Computed values

According to SOGGA, the (100) face of tetragonal InAgGeO4 (I-4, no. 82) (8.1 Å thin film) has a conduction band minimum below the vacuum level of 6.0 eV.
At the LDA level, a neutral tellurium vacancy (next to 3 Cu and 1 Mn) in monoclinic MnCuSrTe3 (P21/m, no. 11) (calculated in a cell of 24 atoms) shows a near-Fermi-level density of states (DOS, window half-width ≈ 0.4 eV) of 0.454 states/eV per atom, an electron spin polarization in an energy window around EF of 57.23 %, a net spin magnetisation per cell of 16.26 μB and a largest single-site spin moment (m_max) of 3.941 μB.
According to PBEsol, monoclinic Ru2O5 (C2/m, no. 12) has a lowest zone-centre optic mode frequency (negative when imaginary) of 171.9 1/cm.
According to r2SCAN+rVV10, a sheet of SnS2 (R-3m) (2 layers) has a conduction band minimum below the vacuum level of 5.2 eV. Measurements on SnS2 (P-3m1) find an electron affinity of 4.16 eV (single crystal, 300 K, slight surface contamination, possible band bending, XPS and IPES).
According to HSE06, monoclinic ordered Sc0.375In0.125Al0.5N (Pm, no. 6) has a computed max. energy gap near EF of 3.938 eV and a computed occupied-unoccupied gap of 3.938 eV.
According to r2SCAN, niobium at the zirconium position in orthorhombic PdZrSi (Pnma, no. 62) (1 out of 8) has a computed occupied-unoccupied gap of 0.000 eV.
At the LDA level, a (001)-oriented film of Y2MgSe3 (approximately 9 Å thick, indexed in the ordered unit cell, with Dy on the outermost Y sites) shows a magnetic moment of 1.5 μB/atom.
At the r2SCAN+D3(BJ) level, orthorhombic GaAuZr (Pnma, no. 62) shows a formation energy from the elements of -0.7 eV atom⁻¹.
At the SevenNet-l3i5 (machine-learned potential) level, tetragonal GaRhO4 (I41md, no. 109) shows an elastic stiffness coefficient c44 of 68.75 GPa, a Poisson's ratio (Hill) of 0.349, a longitudinal sound speed in the polycrystalline material of 6.742 km/s, a speed of sound (shear waves, polycrystal) of 3.244 km/s and a Debye temperature from elastic constants of 494.1 K.
According to GAM, Si substituting for As in Ga4P3As (Cmc21) (1 in 4) (remark: doubtful: it includes the strain energy of another functional's geometry) has an energy of substitution of 1.6 eV.
According to r2SCAN, tetragonal CrK3O8 (I-42m, no. 121) has a cell parameter a of 6.699 angstrom and a c-axis lattice parameter of 7.545 angstrom. Experimentally, it has a = 6.705 Å (powder X-ray diffraction).
According to HSE06, Si substituting for P in Al2PAs (C2/m) (1 in 12) has a near-Fermi-level density of states (DOS, window half-width ≈ 0.4 eV) of 0.182 states/eV per atom.